Calculated properties

Compound & Symmetry & System & lab value & Method & Remark & Result \\
\hline
TlSc4Se3 & P63/mmc & - & - & r2SCAN+rVV10 & - & bulk elastic modulus 83 GPa \\
La2 O2 Se1 (01-11) & P-3m1 & - & - & r²SCAN & - & γ_surf 0.56 J m⁻² \\
Mn4 S8 Zn1 (01-12) & R-3m & - & - & r²SCAN & - & γ_surf 0.35 J m⁻² \\
Cu16 Ni47 Sn1 & I4/mmm & - & - & r²SCAN & - & site magnetic moment (max.) 0.63 μB; J_s 0.43 T; magnitude of the spin polarisation of the Fermi-level density of states 55 %; energy gain of the FM state over the most stable alternative spin configuration 26 meV per magnetic atom \\
Cd6 O8 Pd1 & Fm-3m & - & - & HSE06 & - & computed smallest valence-to-conduction band separation at the same k-point 1.56 eV \\
AgNbO3 & C2/m & - & AgNbO3 (Pbcm): band gap = 2.8 eV (polycrystal, UV-vis absorption) & HSE06 & - & computed smallest valence-to-conduction band separation at the same k-point 3.13 eV \\
Ag2 Ca2 Hg1 & C2/m & - & - & PBEsol & - & computed VBM–CBM gap 0.00 eV \\
Gd2 O4 Sr1 & Pnma & - & - & a search for hops corrected in HSE06 (with a learned potential, which alone relaxed some or all structures) & here with no correction for the supercell's size & V_O hopping barrier E_mig for the easiest percolating pathway at the HSE06 level 0.57 eV \\
Ga1 Ge2 Na4 O12 P1 Ti1 & Cc & - & - & r²SCAN & - & volume per atom 12.2 Å^3/atom \\
Hf2InN & P63/mmc & - & - & LDA & - & density 12.62 g/cc; formation energy ΔE_cp relative to the most competing phases -42 meV atom⁻¹; DOS at E_F 0.35 per eV per atom \\
C1 Mn2 Tc1 (110) & Pnma & - & - & RPBE & - & DFT-RPBE adsorption energy E_ads of N -1.17 eV \\
Ba1 O4 Sn3 & P-62c & H interstitial defect & - & the study of a defect (r2SCAN, against HSE06's band edges) & - & ΔE_f of the defect at midgap under optimal growth conditions for its formation 1.35 eV \\
C1 O4 Pb2 & P212121 & - & - & HSE06 & - & computed VBM–CBM gap 4.47 eV \\
K3TeF7 & P4/mbm & - & - & G₀W₀@r2SCAN (with r2SCAN's spin-orbit coupling added) & - & computed minimum direct band gap (G0W0+SOC) 7.05 eV; computed offset of the smallest direct gap above the band gap in G0W0 with SOC 0.22 eV \\
Ca2 Ga1 Ir2 & C2/c & - & - & r2SCAN+rVV10 & - & bulk elastic modulus 96 GPa \\
Ho3ScO6 & R-3 & interstitial H & - & the study of a defect (r2SCAN, against HSE06's band edges) & - & ΔE_f of the defect at midgap under optimal growth conditions for its formation 1.25 eV \\